Simulation summary

PET-MAD-S 1.6 (machine-learned potential) gives copper(I) gallium oxide (P63/mmc, #194) (on the lattice of CuInO2) (remark: without LO-TO splitting) a top zone-centre optical mode of 601 cm-1. In experiments on unstrained CuGaO2 (rhombohedral delafossite, R-3m), the highest zone-centre phonon is 729 cm⁻¹ (Raman spectroscopy).